Computed values

1. TiP-type molybdenum monocarbide, at 12 GPa: PBEsol atomic volume 10 Å³ per atom
2. Mg3Zn2O5 in R-3m, -0.8% biaxial strain in the (0001) plane: PET-OMAD-S (machine-learned potential) atomic volume 9 Å³ per atom
3. tetragonal ordered AlAs0.8Sb0.2 in I-4, +0.8% uniaxial strain along [001]: r2SCAN atomic volume 24 Å³ per atom
4. CdZn4S2Te3 in R3m: SevenNet-l3i5 (machine-learned potential) atomic volume 27 Å³ per atom
5. tetragonal CuGa3P2S2 in P-4m2: AM05 atomic volume 19 Å³ per atom
6. cubic TiTa2Mo in F-43m: rSCAN atomic volume 17 Å³ per atom
7. cubic LaScAl2 in Fm-3m: TPSS atomic volume 23 Å³ per atom
8. trigonal palladium ditelluride (PdTe2) in P-3m1, -2% uniaxial strain along [11-20]: MS1 atomic volume 24 Å³ per atom [lab value: unstrained PdTe2 (P-3m1): volume = 23.90 Å³/atom (113 K, diffraction)]
9. cubic TiNH in F-43m: PET-OMAD-S (machine-learned potential) atomic volume 8 Å³ per atom
10. tetragonal CsInS2 in I4/mcm: optB88-vdW atomic volume 31 Å³ per atom
11. tetragonal KBiSn2O6 in P4mm: HSE06 atomic volume 14 Å³ per atom
12. Sc2SSe2 in Immm: SCAN atomic volume 23 Å³ per atom
13. trigonal Mo3S3Se2Te in P3m1, +0.8% uniaxial strain along [1-100]: GFN1-xTB (tight binding) (remark: doubtful: it relaxed to a cell whose proportions differ from the given one's by over 8%) atomic volume 19 Å³ per atom
14. Li2CdSiSe2Te2 in Fmm2: PBEsol atomic volume 26 Å³ per atom
15. rhombohedral ordered Hg0.2Cd0.8S0.2Te0.8 in R3m, +1.6% biaxial strain in the (0001) plane: r2SCAN atomic volume 34 Å³ per atom
16. Ta2NbN3 in Cm: r2SCAN atomic volume 11 Å³ per atom
17. tetragonal Fr2KBiH2F4 in I4/mmm: HSE06 atomic volume 23 Å³ per atom
18. orthorhombic ZnAlNO in Pmc2_1: PET-MAD-S 1.6 (machine-learned potential) atomic volume 11 Å³ per atom
19. orthorhombic TiAuZnSn in Pmmm: SG4 atomic volume 17 Å³ per atom
20. Ca2Au3 in P-3m1: PET-MAD-S 1.6 (machine-learned potential) atomic volume 25 Å³ per atom
21. monoclinic ordered Cd0.25Zn0.5Hg0.25Se0.75Te0.25 in Cm: PET-OMAD-S (machine-learned potential) atomic volume 27 Å³ per atom
22. rhombohedral Pd3Cu2 in R-3m, at 8 GPa: HSE06 atomic volume 13 Å³ per atom
23. orthorhombic ordered Sr0.5Ba0.5Al in Amm2: mBEEF atomic volume 37 Å³ per atom
24. magnesium metasilicate post-perovskite in Cmcm: PBEsol atomic volume 8 Å³ per atom [lab value: MgSiO3 (Pbca): volume = 10.43 Å³/atom (diffraction)]
25. monoclinic Pb3S2Se in C2/c: LDA atomic volume 26 Å³ per atom
26. tetragonal Sc3Co2Pd in P4/mmm: PET-OMat-S (machine-learned potential) atomic volume 16 Å³ per atom
27. monoclinic K3LaY2Te6 in C2/m: PET-OMAD-S (machine-learned potential) atomic volume 35 Å³ per atom
28. orthorhombic Mn2SnTe4 in Cmmm: PET-OMat-S (machine-learned potential) (remark: not the ground state) atomic volume 28 Å³ per atom
29. tetragonal ordered Mg0.8Zn0.2O in I4/mmm: PET-OMat-S+D3(BJ) (machine-learned potential) atomic volume 9 Å³ per atom
30. rhombohedral ordered Mg0.4Cd0.6S0.6Se0.4 in R3m, +1.5% biaxial strain in the (0001) plane: optB88-vdW atomic volume 26 Å³ per atom
31. cubic Ca7MgSi4 in P-43m: HSE06 atomic volume 30 Å³ per atom
32. tetragonal Ti8Fe3Ni in P422: HSE06 atomic volume 15 Å³ per atom